DFT results

Al2B5N4As3 (Imm2), on the lattice of Al2B5N4P3 by DFT-PBEsol → density of states within about 0.4 eV of the Fermi energy 0.202 states/eV per atom
MgPbHg2Te4 (I-42m) by DFT-HSE06 → average electron effective mass 0.23 m₀
Zn₂CoY₃ (P4/mmm, No. 123) by DFT-r2SCAN (remark: doubtful) → density of states within about 0.2 eV of the Fermi energy 0.635 states/eV per atom
C₄H₆Cl₁₀Ge₄ (P1̄, No. 2) by HSE06+D3 → calculated minimum direct energy gap 5.394 eV, hole effective mass (harmonic mean over directions) 1.964 m₀
Rh₁₀WCr (Cm, No. 8), same cell size and shape as CrWCo₁₀ by DFT-HSE06 → calculated bandgap energy 0.00 eV
brownmillerite In₂Sr₂O₅ (Ima2, No. 46), (100)-plane biaxial strain: -1.6% by SevenNet-l3i5 (machine-learned potential) → atomic volume 15.9 A^3/atom; vs experiment: unstrained In2Sr2O5 (Ima2): volume = 15.46 Å³/atom (diffraction)
BiCd₄Ag₄ (I4/mmm, No. 139) by r2SCAN-L → density of states within about 0.2 eV of the Fermi energy 0.291 states/eV per atom
Al₂Ga₂Sc₃N₇ (R3m, No. 160) by r2SCAN+D3(BJ)-ATM → average electron effective mass 0.45 m₀
CoAuO₂ (P6₃/mmc, No. 194) by r2SCAN+rVV10 → atomic volume 10.8 A^3/atom
Mg5SeTe4 (I-4) by PBEsol+D3 → atomic volume 31.5 A^3/atom
AlInLi₂SSe₃ (P1, No. 1) by DFT-PBEsol → heat of formation -0.99 eV atom⁻¹
Al₂Sc₂YN₅ (R3m, No. 160), (0001)-plane biaxial strain: -1% by DFT-PBEsol (remark: doubtful: the gap is so narrow that the bands may be crossed or inverted) → calculated minimum direct energy gap 0.919 eV
Pb2Sn2Se3Te (Amm2) by r2SCAN+rVV10 → heat of formation -0.51 eV atom⁻¹
Sn₂Mn (I4/mcm, No. 140), +1.6% [001] uniaxial strain by DFT-PBEsol → mean lateral strain ε_lat -0.335 %
TaLaO₄ (Pbca, No. 61), (001)-plane biaxial strain: -2.4% by DFT-r2SCAN → atomic volume 13.6 A^3/atom; vs experiment: unstrained TaLaO4 (Pbca): volume = 13.66 Å³/atom (diffraction)
Cd₃MgS₃Se (Fmm2, No. 42) by DFT-r2SCAN → atomic volume 20.4 A^3/atom